According to PBE, cubic CdS (F4̄3m) (+1.5% biaxial strain in the (110) plane, other dimensions held) has a hole mass (harmonic mean over directions) of 0.295 m_e. In experiments on unstrained CdS (phase not stated), the hole mass is 0.81 m_e (1.7 K, cyclotron resonance). At the PBE+D4 level, cubic LaAlO₃ (Pm3̄m) (+1% uniaxial strain along [110]) shows a hole mass (harmonic mean over directions) of 0.858 m_e. According to r²SCAN, MgZnO₂ (P4̄m2) (-0.8% biaxial strain in the (110) plane) has a hole mass (harmonic mean over directions) of 0.903 m_e, an energy relative to the unstrained cell of 0.539 meV/atom and a mean in-plane stress, positive in tension of -0.875 GPa. At the PBEsol+D3 level, CdZnSeTe (Pm) (+1% biaxial strain in the (001) plane) shows a hole mass (harmonic mean over directions) of 0.182 m_e. At the mBJ level, BaAl2HfO6 (P4/mmm) (at 6 GPa) shows a hole mass (harmonic mean over directions) of 2.422 m_e. According to rev-vdW-DF2, SnGeO₄ (Pnc2) has a hole mass (harmonic mean over directions) of 2.107 m_e. At the r²SCAN level, Ba₂CaTi₃O₉ (Cmmm) (+3.6% shear strain between [001] and [100]) (remark: doubtful) shows a hole mass (harmonic mean over directions) of 1.226 m_e. According to PBE, Al₃As₂Sb (P3m1) has a hole mass (harmonic mean over directions) of 0.219 m_e, a shear modulus (Hill average) of 35.01 GPa, a Young's modulus (Hill average) of 87.80 GPa, an elastic constant C11 of 111.3 GPa and an elastic constant C12 of 35.36 GPa. At the PBEsol level, HfZr2TiO8 (C222) (remark: doubtful) shows a hole mass (harmonic mean over directions) of 2.789 m_e. According to rVV10+U, YBiCr₂O₆ (R3) has a hole mass (harmonic mean over directions) of 1.365 m_e and a largest spin moment on one atom of 2.982 μB. According to r²SCAN, Ta3BiN4O4 (Cm) (remark: doubtful) has a hole mass (harmonic mean over directions) of 1.368 m_e. According to LDA, α-CsPbBr₃ has a hole mass (harmonic mean over directions) of 0.107 m_e. Measurements on CsPbBr3 (Pnma) find a hole mass of 0.24 m_e (single crystal, angle-resolved photoelectron spectroscopy). According to PBE, InGaS₃ (Cm) has a hole mass (harmonic mean over directions) of 0.905 m_e. At the PBE level, rock-salt AgCl (Fm-3m) shows a hole mass (harmonic mean over directions) of 0.734 m_e. According to GFN1-xTB (tight binding), ZrTi₃O₈ (P4̄m2) (-3.6% biaxial strain in the (110) plane) has a hole mass (harmonic mean over directions) of 1.212 m_e, an energy relative to the unstrained cell of 17.46 meV/atom and a mean in-plane stress, positive in tension of -7.301 GPa. At the r2SCAN+D3(BJ) level, SnCl4 (P2/c) (+2.4% biaxial strain in the (001) plane) (remark: doubtful) shows a hole mass (harmonic mean over directions) of 2.280 m_e. According to PBE, BiAsO₄ (I4₁/a) (+2% biaxial strain in the (001) plane, other dimensions held) has a hole mass (harmonic mean over directions) of 1.155 m_e, an energy relative to the unstrained cell of 9.071 meV/atom and a mean in-plane stress, positive in tension of 5.693 GPa. According to PBE, SnSi₇C₈ (R3m) (+2% uniaxial strain along [11-20], other dimensions held) has a hole mass (harmonic mean over directions) of 0.613 m_e, an energy relative to the unstrained cell of 5.793 meV/atom and a uniaxial stress, positive in tension of 8.136 GPa. At the PBEsol level, Cu₂CdSiTe₄ (I4̄2m) (at 4 GPa) shows a hole mass (harmonic mean over directions) of 0.141 m_e. At the PBE level, MgGe2O5 (Cmcm) (remark: doubtful) shows a hole mass (harmonic mean over directions) of 2.219 m_e. At the r²SCAN level, SnSi₃C₄ (Cm) shows a hole mass (harmonic mean over directions) of 0.660 m_e. According to PBE, Mn₂BiBr (P3m1) has a hole mass (harmonic mean over directions) of 0.429 m_e and a largest spin moment on one atom of 3.941 μB. According to optB88-vdW, SbNbCl₈ (Cmmm) has a hole mass (harmonic mean over directions) of 1.053 m_e. At the RPBE level, In₂GaAl₃N₆ (P31m) shows a hole mass (harmonic mean over directions) of 0.491 m_e. According to PBE, Pb₃HfTi₂O₉ (P4/mmm) has a hole mass (harmonic mean over directions) of 0.420 m_e. At the LDA level, Ge₃Si₂ (R3m) shows a hole mass (harmonic mean over directions) of 0.072 m_e. According to PBE, GaNO4 (I-4) (remark: doubtful) has a hole mass (harmonic mean over directions) of 2.924 m_e. According to LDA, B₂NP (R3m) (remark: doubtful: the gap is so narrow that the bands may be inverted) has a hole mass (harmonic mean over directions) of 0.306 m_e. According to revPBE, Mg₂SO₄ (P2/c) has a hole mass (harmonic mean over directions) of 0.589 m_e. According to PBE, ilmenite KSbO₃ (+6.75% shear strain between [0001] and [11-20]) (remark: doubtful) has a hole mass (harmonic mean over directions) of 3.785 m_e. According to revTPSS, HfZrO4 (Pmmn) (remark: doubtful) has a hole mass (harmonic mean over directions) of 1.220 m_e. At the PBEsol level, CsSrCl₃ (Cmcm) (-0.75% biaxial strain in the (100) plane) shows a hole mass (harmonic mean over directions) of 1.509 m_e, an energy relative to the unstrained cell of 0.984 meV/atom and a mean in-plane stress, positive in tension of -0.342 GPa.